{"compound": "monoclinic CsBSe₃(001) surface", "space_group": "P2₁/c", "system": "thickness t = 6.1 Å", "method": "HSE06@PBE", "theoretical VBM–CBM gap [eV]": 2.5}
{"compound": "tetragonal LaNbO₄ (lanthanum niobate)", "space_group": "I4₁/a", "system": "Sr_La, 1/4 substitution", "method": "PBE", "energy of substitution [eV]": 3.9}
{"compound": "GaSb (gallium antimonide)", "system": "slab cut parallel to the (110) plane, ca. 9 Å thick", "method": "HSE06@PBE", "theoretical E_g (direct) [eV]": 1.599}
{"compound": "trigonal InBNP(112̄0) surface", "space_group": "P3m1", "system": "thickness t = 6.8 Å", "method": "PW91", "theoretical E_g (direct) [eV]": 0.536}
{"compound": "Ni3In2S2", "space_group": "R-3m", "system": "neutral Ni vacancy, 28-atom cell", "method": "r2SCAN", "density of states within about 0.4 eV of the Fermi energy [states/eV per atom]": 0.390}
{"compound": "GeSi2C3", "space_group": "P3m1", "system": "Al substituting for Si (site 3 of 4), 6.25% Al", "method": "PBE", "lattice parameter a [Å]": 3.158, "unit-cell parameter c [Å]": 15.55, "avg. dopant–NN distance (4 neighbors) [Å]": 1.997, "relative variation of the volume per atom [%]": 0.689}
{"compound": "rhombohedral Ca₃As₂O₈", "space_group": "R3̄m", "expt.": "Ca3As2O8 (R3c): formation enthalpy = -3330.5 kJ/mol (298 K)", "method": "revTPSS", "remark": "doubtful: it includes the strain energy of another functional's geometry", "E_form [eV/atom]": -2.3}
{"compound": "C15 Zn₂Hf", "space_group": "Fd3̄m", "system": "Cu_Zn, 6.25% Cu doping", "method": "r2SCAN", "lattice parameter a [Å]": 7.269, "avg. dopant–NN distance (6 neighbors) [Å]": 2.538, "relative variation of the volume per atom [%]": -0.537}
{"compound": "hexagonal MoTaS₂Se₂", "space_group": "P6̄m2", "system": "Cl_S, 1/8 substitution", "method": "vdW-DF-cx", "density of states within about 0.4 eV of the Fermi energy [states/eV per atom]": 0.283}
{"compound": "monoclinic GaIn₄P₃As₂", "space_group": "Cm", "method": "PBEsol", "V/N [Å^3/atom]": 25}
{"compound": "Ge6Si", "space_group": "C2/m", "system": "neutral Ge vacancy (site 2 of 6), 42-atom cell", "method": "PBE0", "remark": "doubtful", "total spin magnetic moment of the cell [Bohr magnetons]": 1.987}
{"compound": "trigonal AgYSe₂", "space_group": "P3m1", "method": "HSE06@PBE", "theoretical E_g (direct) [eV]": 2.634}
{"compound": "Nb4C3", "space_group": "R-3m", "system": "(11-20) surface, 4.7 Å film", "method": "PBE", "electron work function [eV]": 3.7}
{"compound": "orthorhombic Ga₃PAs₂", "space_group": "Imm2", "system": "neutral P_Ga (next to 3 As and 1 P), 30-atom supercell, referenced to the pure elements", "method": "PET-OMat-S (machine-learned potential)", "energy of formation [eV]": 2.4}
{"compound": "ThOSe", "space_group": "P4/nmm", "system": "(100) surface, 10.0 Å film", "expt.": "bulk ThOSe (P4/nmm): band gap = 1.65 eV (single crystal, single-crystal optical absorption)", "method": "HSE06", "theoretical VBM–CBM gap [eV]": 2.3}
{"compound": "wurtzite GaN", "space_group": "P63mc", "system": "neutral N interstitial, 36-atom cell, N-rich", "method": "PBEsol", "energy of formation [eV]": 4.6}